Compound, Symmetry, System, lab value, Theory, Remark, Volume [A^3/atom]
Cl6InK4Tl, C2/m, biaxially strained by +1% in the (010) plane, -, PET-OMAD-S (machine-learned potential), -, 31
Si3U, Pm-3m, biaxially strained by +1% in the (001) plane, unstrained Si3U (Pm-3m): volume 16.36 Å³/atom (diffraction), r²SCAN+rVV10, -, 16
Bi4MgSe8Zn, R3m, -, -, r2SCAN, -, 29
Ga2Al4P3Sb3, Pmm2, -, -, AM05, -, 25
PbSnTe2, Amm2, -, -, LDA, -, 31
Ba2MnWO6, I4/mmm, -, -, r2SCAN, not the ground state, 14
L21 Co2GeMn, -, biaxially strained by -1% in the (111) plane, -, SevenNet-0 (machine-learned potential), -, 12
Pb4Se3SnTe2, I4mm, biaxially strained by -1% in the (001) plane, -, PBEsol, -, 30
PbMg2ZnTe4, Pmm2, -, -, AM05, -, 35
Al2CaCu2Mg, P-3m1, -, -, r2SCAN, -, 19
langasite-type Ga5La3O14Sn, -, biaxially strained by -2% in the (0001) plane, unstrained Ga5La3O14Sn (P321): volume 13.19 Å³/atom (diffraction), PBEsol, -, 13
Ne, P63/mmc, -, -, HSE06+D3, doubtful: two programs disagree under rVV10, 18
C4MoNb3, R-3m, -, -, BEEF-vdW, -, 11
Co2CuTi3, P-3m1, -, -, MACE-MPA-0 (machine-learned potential), -, 14
Ga6PAs5, Cm, -, -, PET-OMat-S (machine-learned potential), -, 23
C12H4Cl4S4, P21/c, -, "volume 14.94 Å³/atom (123 K, diffraction)", HSE06+D3(BJ), -, 15
O5Ti4, I4/m, biaxially strained by +1% in the (100) plane, -, PBEsol, -, 10
Pb4As2O, I4mm, -, -, PBEsol, -, 25
CaCs2S4Zn2, C2/m, [010] axis strained uniaxially by +2%, -, PBEsol, -, 26
rhombohedral AlLaO3, -, biaxially strained by +1% in the (10-10) plane, unstrained AlLaO3 (R-3c): volume 11.05 Å³/atom (diffraction), HSE06, -, 11
Sc3Ni2Ag, P4/mmm, +1.2% biaxial strain in the (100) plane, -, PBEsol, -, 17
Ba2MgS3, P-3m1, -, -, r2SCAN, -, 27
Br2Li5N, Immm, -, -, r2SCAN, -, 17
rock-salt InP, Fm-3m, at 1 GPa, InP (F-43m) at ambient pressure: volume 25.03 Å³/atom (diffraction), HSE06, -, 20
F6Mg2Sn, P-62m, [0001] axis strained uniaxially by -1%, -, LDA, -, 13
Co2Mn3Ni7, Pmmm, [100] axis strained uniaxially by -1.5%, -, PET-OMat-S (machine-learned potential), -, 11
CuGaSe4Si, Ama2, -, -, PBEsol, -, 23
Sn3PbTe4, Pm-3m, at 3 GPa, -, LDA, -, 29
As4Ga3In4P3, R3m, pressure: 4.5 GPa, -, PET-OMat-S (machine-learned potential), -, 24
C8O4Te2, Pnnm, -, -, r²SCAN+D3(BJ), -, 16
Hf2Zr2Pt3Au, P1, -, -, r2SCAN, -, 19
HgO6Si2Zn, P3m1, -, -, r2SCAN, -, 10